Formula; Symmetry; Case; Method; Result; observed
Ba2ScLiO4; P4/mmm; -; r2SCAN+D3(BJ)-ATM; hole effective mass (harmonic mean over directions) 0.964 m0; -
Cu₂Y₂Zn₂As₃P; #8; biaxially strained by +1% in the (001) plane; PET-OMAD-S (machine-learned potential); "strain energy per atom 1.119 meV atom⁻¹; average in-plane stress (σxx + σyy)/2 (tensile > 0) 1.008 GPa"; -
Pt; -; biaxially strained by +0.75% in the (111) plane; MEAM (force field); volume 15.1 Å³ per atom; unstrained Pt (Fm-3m): volume 15.09 Å³/atom (diffraction)
CuNa₂CsO₂; #139; -; SevenNet-l3i5 (machine-learned potential); "Hill-averaged shear modulus GH 8.68 GPa; isotropic Young's modulus in the Voigt–Reuss–Hill (VRH) scheme 23.91 GPa; c11 51.90 GPa; c12 23.93 GPa; c13 23.17 GPa; c33 48.72 GPa"; -
ZnCu₂Ti₃; #123; -; DFT (PBEsol); ΔEf -0.10 eV atom⁻¹; -
GdCuO2; P63/mmc; -; DFT (PBEsol); volume 15.7 Å³ per atom; -
CsCl2; C2/m; -; DFT (LDA); volume 34.2 Å³ per atom; -
BaY; P-6m2; -; HSEsol; "DOS within ~0.2 eV of EF 1.485 states/eV per atom; avg. Fermi velocity vF 2.165 10⁵ m/s"; -